Computed values

formula, symmetry, case, method, remark, result, expt.
ordered In₀.₅Al₁.₅O₃, "Cm, monoclinic", (001) in-plane biaxial strain of +0.8%, r2SCAN, -, theoretical energy band gap 3.99 eV, -
HfSTe, -, "sheet, +0.5% in-plane biaxial strain", PBEsol, doubtful, mean density of states in a window of roughly ±0.2 eV centred on EF 0.177 states/eV per atom, -
beta-silicon nitride, -, (10-10) in-plane biaxial strain of -2.25%, WC, -, electron effective mass m* 0.66 m_e, "Si3N4 (amorphous): electron mass = 0.5 m_e (film, approximate value)"
MnMg₃Te₄, "P-4m2, tetragonal", -, revPBE, -, largest atomic spin magnetic moment 4.183 μB, -
CoLiNa₄O₄, "Pmn2₁, orthorhombic", -, PBE+U, -, enthalpy of formation -1.60 eV per atom, -
TiMn4Al8, I4/mmm, -, PBE, -, mass per unit volume 4.407 g/cm3; average nearest-neighbour interatomic distance 2.540 Å; lattice constant a 8.637 Å; unit-cell edge length c 4.884 Å; average Ti-site bond length (20 nearest neighbors) 3.117 Å, -
PbLaLiP₂, "Pmmm, orthorhombic", -, PET-OMat-S (machine-learned potential), -, cell volume per atom 22.2 Å³/atom, -
BiSn₂ScO₆, "Imm2, orthorhombic", (001) in-plane biaxial strain of -3%, PET-OMat-S+D3(BJ) (machine-learned potential), -, cell volume per atom 14.6 Å³/atom, -
GaBCO, -, "sheet, in the AlBCO lattice", HSE06, -, theoretical energy band gap 2.75 eV, -
ordered PdSi₀.₂₅Ge₀.₇₅, "P2₁/m, monoclinic", at a pressure of 6 GPa, r2SCAN, -, cell volume per atom 15.2 Å³/atom, -
In2AgZn, Fm-3m, on the lattice of Mg2AgZn, RPBE, -, theoretical energy band gap 0.00 eV, -
SnTiSe₄, "P3m1, trigonal", (0001) in-plane biaxial strain of +1%, LDA, -, E(ε) − E(0) 1.423 meV atom⁻¹; mean in-plane stress σ∥ (positive = tensile) 1.048 GPa, -
ordered In₀.₂₅Ga₀.₂₅Al₀.₅As₀.₅Sb₀.₅, "Pm, monoclinic", -, PBE, -, theoretical energy band gap 0.00 eV, -
silicon carbide, "F-43m, cubic", in the GeC lattice, LDA, -, GH 168.8 GPa; modulus of elasticity (Hill average) 357.6 GPa; c11 308.6 GPa; c12 48.36 GPa; c44 201.0 GPa, "unstrained SiC (3C, F-43m): C44 = 250 GPa; unstrained SiC (F-43m): Young's modulus = 450 GPa (polycrystal, CVD, average of commercial grades), C11 = 395 GPa; unstrained SiC (β, F-43m): shear modulus = 168 GPa (single crystal, unrelaxed, resolved on {111}<110> slip system, from measured elastic constants), C12 = 142 GPa (single crystal, 298 K)"
GaScYN₃, "Cm, monoclinic", "(001)-plane biaxial strain: +4.5%, cell clamped out of plane", PBEsol, -, theoretical Eg (direct) 0.893 eV, -
ordered In₀.₅Ga₀.₂₅Al₀.₂₅N, "Cm, monoclinic", -, SevenNet-l3i5 (machine-learned potential), -, cell volume per atom 13.5 Å³/atom, -
TiMo3Se3Te5, P3m1, +3% biaxial strain in the (0001) plane, SCAN, -, theoretical energy band gap 0.00 eV, -
rutile FeF2, P42/mnm, +1% uniaxial strain along [100], PBE, -, magnetic moment 0.00 μ_B/atom, "FeF2 (amorphous): saturation moment per atom = 1.3 μB (film, approximate; saturated at high field, below 21 K, magnetization)"
ScAl₂N₃, "P3m1, trigonal", -, HSE03, -, theoretical energy band gap 4.04 eV, -
AlIn₄SbAs₆, "C222, orthorhombic", -, LAK, -, mean density of states in a window of roughly ±0.4 eV centred on EF 0.157 states/eV per atom, -
ordered AlTe₀.₅Se₀.₅, "P3m1, trigonal", -, r2SCAN, -, electron effective mass m* 0.65 m_e, -
AlBSb₂, -, sheet, r2SCAN, -, electron affinity χ 4.09 eV, -
RuTiBa₂O₆, "Amm2, orthorhombic", (001) in-plane biaxial strain of +1.5%, MACE-MPA-0 (machine-learned potential), -, cell volume per atom 13.7 Å³/atom, -
Ni2AgSn, Fm-3m, +0.8% biaxial strain in the (111) plane, PET-OMat-S (machine-learned potential), -, cell volume per atom 14.9 Å³/atom, -
FePdNi6, P4/mmm, -, LDA, -, mean density of states in a window of roughly ±0.2 eV centred on EF 1.196 states/eV per atom; spin polarization P close to the Fermi level -66.77 %; largest atomic spin magnetic moment 2.802 μB, -
B20-type manganese monogermanide, -, -, PBE, doubtful: it includes the strain energy of another functional's geometry, enthalpy of formation -0.11 eV per atom, -
Ge2ZrSnO6, I4mm, -, PBEsol, -, electron effective mass m* 0.57 m_e, -
ordered PbZr₀.₅Ti₀.₅O₃, "Pmm2, orthorhombic", -, HSE06, -, theoretical Eg (direct) 3.712 eV, -
monoclinic cesium dihydrogen phosphate, "P2₁/m, monoclinic", -4.5% [001] uniaxial strain, HSE06, -, theoretical Eg (direct) 7.301 eV, -
Cu₃AuSb₄, "P2/m, monoclinic", -, PET-OMAD-S (machine-learned potential), without LO-TO splitting, highest-frequency Γ mode without LO–TO splitting 223 cm-1, -
CrMnO4, P21/m, +0.8% uniaxial strain along [001], PBEsol, -, cell volume per atom 10.1 Å³/atom, "unstrained CrMnO4 (Cmcm): volume = 12.84 Å³/atom (298 K, diffraction)"
AuPd3, Pm-3m, on the lattice of AuCu3, r2SCAN, doubtful, mean density of states in a window of roughly ±0.2 eV centred on EF 0.991 states/eV per atom, -